LDA (VWN) predicts that intermetallic Ni2AuIn2 [P3m1, No. 156] has an electronic density of states near the Fermi level (within about 0.2 eV) of 0.522 states/eV per atom.

BEEF-vdW gives Hf4Ir3Au [Pm] a formation energy of -0.82 eV atom⁻¹.

PET-OMat-S (machine-learned potential) predicts that intermetallic V2CoMg [F-43m, No. 216] has a formation energy of 0.25 eV atom⁻¹.

HSE06+D3 predicts that LaClAt2 [R3m] has an electron effective mass m* of 0.69 m0.

r2SCAN+D3(BJ) gives Ta2PdS6 [C2/m] (+2% biaxial strain in the (100) plane) an energy difference ΔE with respect to the unstrained lattice of 6.306 meV atom⁻¹ and an average in-plane stress (tensile positive) of 2.616 GPa.

HSE12s gives Pb3O4 [Pbam] (+0.5% biaxial strain in the (001) plane) a calculated min. direct gap of 2.741 eV and a harmonic mean of the directional hole effective masses of 0.675 m0.

HSE03 gives uranium nickel silicide (UNi5Si3) [P4/mmm, No. 123] a net magnetic moment μ of 0.39 Bohr magnetons per atom.

GGA-PBEsol predicts that chalcopyrite-type ZnSnSb2 (+3% strain applied along the [100] axis) has a calculated VBM–CBM gap of 0.00 eV. As measured, unstrained ZnSnSb2 (chalcopyrite, I-42d) has a band gap of 0.4 eV.

v2-sregTM gives titanium telluride (TiTe3) [P2_1/m, No. 11] (+3% strain applied along the [100] axis) an electronic density of states near the Fermi level (within about 0.2 eV) of 0.353 states/eV per atom.

MACE-MPA-0 (machine-learned potential) predicts that TaNb4 [I4/m] has a min. optical phonon freq. at Γ (imag. as negative) of 115.4 cm^-1.

GGA-PBEsol gives strontium magnesium niobium oxide (Sr2MgNbO6) [C2/m, No. 12] (+3% equibiaxial strain in (001), other strain components zero) an electronic density of states near the Fermi level (within about 0.2 eV) of 0.728 states/eV per atom, an energy difference ΔE with respect to the unstrained lattice of 19.26 meV atom⁻¹ and an average in-plane stress (tensile positive) of 7.916 GPa.

TASK predicts that tungsten titanium nitride (W5TiN6) [P3m1, No. 156] has an electronic density of states near the Fermi level (within about 0.4 eV) of 0.528 states/eV per atom.

r2SCAN0 predicts that copper niobium oxide (CuNbO3) [R-3, No. 148] has a calculated min. direct gap of 3.243 eV and an optical transition energy (median) of 6.987 eV. When CuNbO3 (C2/m) is measured, the smallest direct gap is 2.09 eV (powder, diffuse reflectance).

r2SCAN+D3(BJ) predicts that C16H4Cl4N4 [P-1, No. 2] (under biaxial strain of +1% in the (001) plane) (remark: doubtful) has an electron effective mass m* of 3.02 m0.

RPA@PBEsol gives β-NiGa (remark: doubtful: it includes the strain energy of another functional's geometry) a formation energy of -0.38 eV atom⁻¹. Experiment gives it a formation enthalpy of -89.7 kJ/mol (give or take 0.02, by high-temperature direct synthesis calorimetry).

r2SCAN+D3(BJ) gives β-InSe (+1.2% shear, axes [1-100] and [11-20]) an energy difference ΔE with respect to the unstrained lattice of 0.312 meV atom⁻¹ and a shear stress of 0.282 GPa.

MACE-MPA-0 (machine-learned potential) gives Nb2V6SiGe3 [C2, No. 5] a min. optical phonon freq. at Γ (imag. as negative) of 95.77 cm^-1.

optB88-vdW predicts that ZnAs2F12 [P-1, No. 2] (remark: doubtful: it includes the strain energy of another functional's geometry) has a formation energy of -2.21 eV atom⁻¹.

HSE06+D3 gives aluminum sulfide (AlS2) [P-1, No. 2] a calculated min. direct gap of 2.576 eV, a polycrystalline shear modulus in the Voigt-Reuss-Hill approximation of 11.18 GPa, an E_VRH of 27.70 GPa and a Hill-averaged Poisson ratio of 0.239.

SG4 predicts that intermetallic Ca8Pt [Fm-3m, No. 225] has a vL (polycrystal) of 3.707 km/s, a transverse sound velocity vt of the polycrystalline aggregate of 2.053 km/s and an elastic-constant Debye temperature TD of 202.2 K.

r²SCAN predicts that YSb2O4Cl [P4/mmm, No. 123] has an elastic constant C13 of 34.56 GPa, an elastic constant C33 of 99.74 GPa, an elastic constant C44 of 26.05 GPa, a Hill-averaged Poisson ratio of 0.271, a vL (polycrystal) of 5.056 km/s and a transverse sound velocity vt of the polycrystalline aggregate of 2.836 km/s.

CHGNet 0.3.0 (machine-learned potential) gives cadmium gadolinium oxide (CdGd3O) [R-3m, No. 166] (-3% axial strain along [0001] at fixed cross-section) an energy difference ΔE with respect to the unstrained lattice of 6.474 meV atom⁻¹ and a uniaxial stress σ (positive in tension) of -2.960 GPa.

rVV10 predicts that barium iridium oxide (Ba2IrO4) [I4/mmm, No. 139] has an electronic density of states near the Fermi level (within about 0.2 eV) of 0.534 states/eV per atom.

r²SCAN predicts that Zr2Sn [I4/mcm] has an atomic volume of 22.9 Å³/atom.